{"compound": "hexagonal tungsten disulfide", "space_group": "P63/mmc", "system": "(0001) biaxial strain, ε = -2%", "method": "PBE+D3(BJ)", "a-axis length [Å]": 3.091, "lattice parameter c [Å]": 12.21, "ρ_calc [g/cm3]": 8.152, "average nearest-neighbour interatomic distance [Å]": 2.395, "shortest S nearest-neighbour distance [Å]": 2.395, "maximum distance from S to its first-shell neighbors [Å]": 2.395, "experiment": "unstrained WS2 (2H, P63/mmc): a = 3.16 Å; unstrained WS2 (molybdenite, P63/mmc): density 7.7325 g/cm³ (299 K, X-ray diffraction)"}
{"compound": "tetragonal barium molybdate", "method": "DFT (PBEsol)", "formation energy [eV per atom]": -2.64, "experiment": "formation enthalpy -372.4 kcal/mol (298 K)"}
{"compound": "quartz-type beryllium fluoride", "space_group": "P3121", "system": "strained +0.75% in shear between [11-20] and [0001]", "method": "MACE-MPA-0+D3(BJ) (machine-learned potential)", "strain energy [meV per atom]": 0.069, "shear stress τ [GPa]": 0.249}
{"compound": "C15 Al2Ca", "space_group": "Fd-3m", "method": "DFT (r2SCAN)", "ρ_calc [g/cm3]": 2.458, "average nearest-neighbour interatomic distance [Å]": 2.984, "a-axis length [Å]": 7.980, "⟨dNN⟩ (Al site, 6-fold coordination) [Å]": 2.821, "experiment": "density 2.405 g/cm³ (X-ray density), a = 8.02 Å (C15 Laves)"}
{"compound": "orthorhombic ordered PbS0.75Se0.25", "space_group": "Cmmm", "system": "(001) biaxial strain, ε = +3%", "method": "DFT (LDA)", "strain energy [meV per atom]": 15.01, "average of the two in-plane principal stresses (tension taken as positive) [GPa]": 3.120}
{"compound": "orthorhombic ZnCdSSe", "space_group": "Pmm2", "system": "at 0.5 GPa", "method": "DFT (PBEsol)", "a-axis length [Å]": 3.991, "b lattice parameter [Å]": 4.044, "lattice parameter c [Å]": 5.774, "ρ_calc [g/cm3]": 5.146, "average nearest-neighbour interatomic distance [Å]": 2.414, "shortest Se nearest-neighbour distance [Å]": 2.437}
{"compound": "tetragonal TiZrSn2O6", "space_group": "P4mm", "method": "DFT (PBEsol)", "remark": "without LO-TO splitting", "maximum zone-center phonon frequency (no LO-TO splitting) [cm-1]": 826}
{"compound": "rhombohedral ordered Mg0.5Zn0.5O", "space_group": "R3m", "method": "revPBE", "theoretical minimum vertical band gap [eV]": 1.649, "experiment": "Mg0.5Zn0.5O (alloy, P63mc): band gap 4.5 eV (film)"}
{"compound": "orthorhombic ordered Hf0.75Ti0.25N", "space_group": "Cmmm", "method": "r2SCAN+D3(BJ)-ATM", "electronic density of states near the Fermi level (within about 0.2 eV) [states/eV per atom]": 0.372, "Hill shear modulus [GPa]": 174.2, "aggregate Young's modulus Y (VRH) [GPa]": 432.8, "Voigt-Reuss-Hill Poisson ratio ν_VRH": 0.243, "speed of sound (longitudinal, polycrystalline) [km s⁻¹]": 6.539, "transverse wave speed cT in a polycrystalline solid [km s⁻¹]": 3.812}
{"compound": "Ag2Cu3PdSn2", "space_group": "Pm", "method": "MACE-MPA-0 (machine-learned potential)", "formation energy [eV per atom]": -0.06}
{"compound": "trigonal ordered MnSe0.5Te0.5", "space_group": "P3m1", "method": "LAK", "remark": "not the ground state", "largest atomic spin magnetic moment [Bohr magnetons]": 4.528}
{"compound": "rhombohedral Pt3Mg2O8", "space_group": "R-3m", "system": "(10-10) biaxial strain, ε = +3%", "method": "DFT (PBEsol)", "strain energy [meV per atom]": 15.04, "average of the two in-plane principal stresses (tension taken as positive) [GPa]": 6.932}